DFT results

Ba3SrRh2O9 (space group No. 164), P = 6 GPa
functional: hybrid DFT (HSE06)
max. atomic spin moment ms: 1.197 μ_B

Cr2AuSe4 (space group No. 227)
functional: HSE03
max. atomic spin moment ms: 3.170 μ_B

NiGaSi2O6 (space group R3), R3 order with 23% unlike pairs
functional: vdW-DF2
max. atomic spin moment ms: 1.524 μ_B

C4H12CuN2O4 (space group No. 14)
functional: rVV10
max. atomic spin moment ms: 0.583 μ_B

Lu2Mn2O7 (space group No. 227), P = 4 GPa
functional: TASK
max. atomic spin moment ms: 3.151 μ_B

La2CoCuO6 (space group No. 148)
functional: DFT (r2SCAN)
max. atomic spin moment ms: 1.451 μ_B

UNCl (space group P4/nmm), +1% uniaxial strain along [001]
functional: optB86b-vdW+U+SOC
max. atomic spin moment ms: 1.512 μ_B
largest magnitude of the atomic orbital moment μL: 1.507 μ_B

KReF6 (space group No. 225)
functional: DFT-PBEsol
max. atomic spin moment ms: 1.588 μ_B
VRH Poisson's ratio: 0.354

Sc3Co2Zn (space group No. 123)
functional: DFT-PBEsol
remark: doubtful
max. atomic spin moment ms: 0.303 μ_B

CsScMnI6 (space group P312), +3% biaxial strain in the (0001) plane
functional: DFT (LDA)
max. atomic spin moment ms: 4.536 μ_B

DyGaH4F2 (space group I4/mmm)
functional: hybrid DFT (HSE06)
max. atomic spin moment ms: 4.921 μ_B

Co2CrGaO6 (space group No. 146), +0.8% equibiaxial strain in (0001)
functional: DFT-PBEsol
max. atomic spin moment ms: 2.545 μ_B
median optical transition energy: 1.330 eV
energy difference ΔE with respect to the unstrained lattice: 1.254 meV per atom
mean in-plane stress σ∥ (positive = tensile): 3.053 GPa

Cd3Dy (space group No. 139), +2.4% [110] uniaxial strain, lateral dimensions fixed
functional: DFT-PBEsol
remark: doubtful: the cells may differ in a second way, such as a distortion that only some of them made, so their differences needn't come from the stated change
max. atomic spin moment ms: 4.530 μ_B

KIn2TiCl6 (space group No. 146), uniaxial [1-100] strain of -3%
functional: hybrid DFT (HSE06)
max. atomic spin moment ms: 0.887 μ_B

SrMnCl4 (space group No. 10)
functional: DFT (LDA)
max. atomic spin moment ms: 4.446 μ_B

Sr3Fe3Si2NbO14 (space group No. 150), uud state
functional: DFT (LDA)
remark: doubtful: differences from other cells or methods may come from unequal k-meshes, smearings or other settings
max. atomic spin moment ms: 3.817 μ_B
experimental value: Sr3Fe3Si2NbO14 (P321): ordered moment 3.87 μB (for Fe, 1.8 K, neutron powder diffraction)

C10H24N2NiO6 (space group No. 5)
functional: TASK
max. atomic spin moment ms: 1.692 μ_B

K2PbMnV2O8 (space group No. 164)
functional: DFT (r2SCAN)
max. atomic spin moment ms: 4.458 μ_B

Co2PdSiO4 (space group No. 42), -1.5% equibiaxial strain in (001)
functional: DFT (r2SCAN)
max. atomic spin moment ms: 2.533 μ_B
energy difference ΔE with respect to the unstrained lattice: 2.703 meV per atom
mean in-plane stress σ∥ (positive = tensile): -2.371 GPa

PuO (space group R-3m), +0.8% uniaxial strain along [1-100]
functional: DFT-PBEsol
max. atomic spin moment ms: 4.223 μ_B
energy difference ΔE with respect to the unstrained lattice: 0.738 meV per atom
σ (uniaxial, tension positive): 1.631 GPa

NaBaVF6 (space group No. 149), -0.5% equibiaxial strain in (0001)
functional: hybrid DFT (HSE06)
max. atomic spin moment ms: 1.869 μ_B
energy difference ΔE with respect to the unstrained lattice: 0.235 meV per atom
mean in-plane stress σ∥ (positive = tensile): -0.327 GPa

PbMoF6 (space group No. 149), uniaxial [0001] strain of -3%
functional: LAK
max. atomic spin moment ms: 1.701 μ_B

Ni2SSe (space group No. 115), same cell size and shape as Pt2SSe
functional: GAM
remark: doubtful
max. atomic spin moment ms: 0.120 μ_B

Ba2LaRuO6 (space group No. 148), +3% [0001] uniaxial strain, lateral dimensions fixed
functional: mBJ
max. atomic spin moment ms: 2.122 μ_B
experimental value: unstrained Ba2LaRuO6 (P-1): ordered moment 1.96 μB (powder, for Ru, neutron diffraction)

Fe2P2O7 (space group No. 12)
functional: DFT (LDA)
max. atomic spin moment ms: 3.590 μ_B

La2Mn2O5 (space group No. 55), same cell size and shape as La2Cu2O5
functional: hybrid DFT (HSE06)
max. atomic spin moment ms: 3.956 μ_B

Cs2NaVClF5 (space group I4mm), spins alternating (101) planes
functional: DFT-PBEsol
max. atomic spin moment ms: 1.778 μ_B
energy relative to the solution obtained from ferromagnetic initial spins: -2.04 meV per V atom

Sr2FeNbO6 (space group No. 12), uniaxial [010] strain of -1.2%
functional: hybrid DFT (HSE06)
remark: not the ground state
max. atomic spin moment ms: 4.181 μ_B
energy difference ΔE with respect to the unstrained lattice: 1.453 meV per atom
σ (uniaxial, tension positive): -3.113 GPa

MnRh3Ga2 (space group No. 164), ++−− spin pattern
functional: OFR2
max. atomic spin moment ms: 3.708 μ_B

FeBr3 (space group No. 148)
functional: r2SCAN+rVV10+SOC
max. atomic spin moment ms: 3.880 μ_B
largest magnitude of the atomic orbital moment μL: 0.063 μ_B
experimental value: ordered moment 4.9 μB (single crystal, for Fe, 4.8 K, single-crystal neutron diffraction)

SrMnWO6 (space group No. 149)
functional: hybrid DFT (HSE06)
max. atomic spin moment ms: 2.954 μ_B

YFe2S6 (space group No. 162)
functional: hybrid DFT (HSE06)
max. atomic spin moment ms: 0.523 μ_B